We ran r²SCAN on Ag2S in Cmcm, No. 63 and found that its ΔHf is -0.13 eV/atom. Measurements on Ag2S (P21/c) find a formation enthalpy of -32 kJ/mol (298 K, thermochemical tables).

When CsZnPO4 in Pnma, No. 62 is calculated with r2SCAN+rVV10, the mean atomic volume is 16.3 Å³ per atom. When CsZnPO4 (Pnma) is measured, the volume is 16.92 Å³/atom (diffraction).

We ran perturbation theory (r2SCAN) on Cs2AgTaTe4 in Fddd, No. 70 and found that its ion-clamped dielectric constant passed to AMSET is 5.2.

When TiV2O4 in Fd-3m is calculated with HSE06, on the structure from r2SCAN+U, of the electrons alone, at long wavelengths, the refractive index n (HSE06) is 2.441 and the optical birefringence from the HSE06 hybrid functional is 0.000.

We ran r²SCAN on ErPdIn in P-62m, No. 189 and found that its r2SCAN resistivity of a square wire of width 8 nm at 300 K, including any spin-orbit correction is 32.4 uOhm cm, its Drude relaxation time at 300 K (r2SCAN, with any spin-orbit correction) is 6.7 fs, its electron-phonon resistivity at 77 K in the Ziman approximation is 10.06 uOhm cm, its unscreened free-carrier plasma energy (r2SCAN meta-GGA, any SOC correction included) is 3.91 eV, its d ln ρe-ph/dT at T = 300 K (r2SCAN, SOC-corrected where applicable) is 0.344 % per K and its resistivity anisotropy ρ_max/ρ_min (r2SCAN, with any spin-orbit correction) is 2.62.

We ran r2SCAN+U on CuNiMnO4 in Imma, No. 74 and found that its crystallographic density Dx is 5.68 g/cc, its energy above the lowest-energy combination of other phases is 50 meV/atom and its Fermi-level density of states is 0.26 per eV per atom.

We ran r2SCAN+rVV10 on NaHf3S6 in P-3m1, No. 164 and found that its mean atomic volume is 21.1 Å³ per atom.

When the (211) surface plane of CuGaSnS4 in I-4, No. 82 is calculated with r²SCAN (remark: may be polar), the γ_surf is 0.59 J/m2.

When Mg2ZnAl3 in R-3m is calculated with r²SCAN, the K0 is 69 GPa.

When Pd2Au7 in P-31m is calculated with r²SCAN, the crystallographic density Dx is 17.37 g/cc, the energy above the lowest-energy combination of other phases is 21 meV/atom, the cohesive energy is 3.64 eV/atom and the Fermi-level density of states is 0.31 per eV per atom.

When AgInTeSe in I2_12_12_1, No. 24 is calculated with HSE, the calculated bandgap is 0.95 eV.

When orthorhombic perovskite LaInO3 is calculated with Boltzmann equation in the hybrid HSE06, the coherence fraction κC/κL at 300 K (HSE06, BTE) is 13.94 %, the anisotropy factor κ_lat(max)/κ_lat(min) at T = 300 K from the BTE with the HSE06 hybrid functional is 1.03, the lowest directional lattice thermal conductivity at 300 K from the Boltzmann transport equation with HSE06 is 3.52 W/mK, the avg. phonon linewidth/frequency (300 K, BTE, HSE06) is 3.68 % and the HSE06 lattice thermal conductivity κ_lat at 300 K, averaged over x, y and z is 3.57 W/mK.

When Ni4TiGeO8 in F-43m, No. 216 is calculated with r2SCAN+U, the largest local moment is 1.69 Bohr magnetons, the magnetisation μ0M is 0.00 T and the energy of the lowest non-ferromagnetic order relative to the ferromagnetic state is -2 meV per magnetic atom.

We ran Boltzmann equation in r2SCAN on Ca3MgO4 in Cmmm, No. 65 and found that its proportion of κL due to wave-like phonon tunnelling at 300 K (Boltzmann equation, r2SCAN) is 8.00 %, its ratio of largest to smallest principal lattice thermal conductivity at 300 K from the phonon Boltzmann equation at the r²SCAN level is 1.11, its lattice contribution to the thermal conductivity along the least conducting axis at 300 K, calculated by solving the BTE with the r²SCAN functional is 6.84 W/mK, its mean phonon Γ/ω (r2SCAN, 300 K) is 3.8 % and its mean phonon thermal conductivity at 300 K calculated with the r2SCAN functional is 7.31 W/mK.

We ran r²SCAN on the (10-11) surface plane of Ba3P2S8 in P-3m1, No. 164 and found that its γ_surf is 0.27 J/m2.

We ran r²SCAN on Mg2NiTa2O8 in C2/c and found that its crystallographic density Dx is 7.00 g/cc, its energy above the lowest-energy combination of other phases is 30 meV/atom and its cohesive energy is 6.36 eV/atom.

When Sr12Al14O33 in I-4 is calculated with HSE, the ΔHf is -3.11 eV/atom.

When the (001) surface plane of Ra3TiTa4O15 in Pc, No. 7 is calculated with r²SCAN (remark: may be polar), the γ_surf is 0.93 J/m2.

We ran HSE on ordered ZnSe0.25S0.75 in P-43m, No. 215 and found that its net magnetic moment μ is 0.00 μB/atom.

When Ruddlesden–Popper Ba3Sn2O7 is calculated with HSE, the calculated bandgap is 3.54 eV.

When ScGeTe4 in Cmc2_1, No. 36 is calculated with r2SCAN+rVV10, the G is 15 GPa and the Young's modulus is 38 GPa.

When 15R-ZnS is calculated with AMSET without the carriers' screening of phonons (r2SCAN's bands fitted to HSE06's, with spin-orbit coupling), the hole mobility at 600 K (AMSET) is 8 cm² V⁻¹ s⁻¹, the AMSET power factor S²σ at optimal hole doping at 600 K is 10.4 μW/(cm K²), the AMSET-predicted Seebeck coefficient α at nh = 10¹⁹ cm⁻³ and T = 600 K is 447 uV/K, the p-type zT_max at 600 K for an assumed κ_lat is 0.40, the second-best-axis μp at 600 K computed with AMSET is 9 cm² V⁻¹ s⁻¹ and the polar optical phonon scattering rate of holes in the pure crystal at 600 K is 185.4 per ps.

We ran r²SCAN on YB6 in Pm-3m and found that its G is 88 GPa and its Young's modulus is 227 GPa. In experiments on YB6 (Pm-3m), the Young's modulus is 383 GPa.

We ran RPBE against the same mixture relaxed again on Zr2Co3Ga in P6_3/mmc, No. 194 (compare: mixture) and found that its ΔE_RPBE vs. competing-phase mixture is -21 meV/atom.